Simulation summary

metallic lead (Im-3m, no. 229) by MEAM (force field) -> V/N 28 Å³ per atom; vs observed: Pb (Fm-3m): volume 30.32 Å³/atom (diffraction)